First-principles data

At the GGA-PBEsol level, Nb at the Si position in orthorhombic BeSiN₂ [Pna2₁] (1 in 8) (remark: doubtful: two programs disagree under PBEsol) shows a max. atomic spin moment m_s of 0.432 Bohr magnetons.

At the SOGGA level, CaV₂O₅ [Pmmn] (remark: not the ground state) shows a max. atomic spin moment m_s of 0.967 Bohr magnetons.

At the r²SCAN level, FrRuF6 [R-3m] shows a max. atomic spin moment m_s of 1.839 Bohr magnetons.

At the r2SCAN+rVV10 level, Cu₂MnGeS₄ [I-42m] shows a max. atomic spin moment m_s of 4.312 Bohr magnetons. As measured, Cu2MnGeS4 (Pmn21) has an ordered moment of 4.3 μB (for Mn, neutron diffraction).

At the r²SCAN level, the (11-20) surface of SrRuFeO6 [P312] (5.0 Å film) shows a max. atomic spin moment m_s of 2.915 Bohr magnetons.

At the GGA-PBEsol level, the (11-20) surface of RbMgCrF6 [P312] (7.8 Å film) shows a max. atomic spin moment m_s of 2.503 Bohr magnetons.

At the r²SCAN level, Sc at the Ba position in cubic BaZrO₃ (1 in 8) shows a max. atomic spin moment m_s of 0.404 Bohr magnetons.

At the HSE level, Fe at the Ta position in Ta₂SnO₆ [C2/c] (1 in 8) (remark: doubtful: differences from other cells or methods may come from unequal k-meshes, smearings or other settings) shows a max. atomic spin moment m_s of 1.791 Bohr magnetons.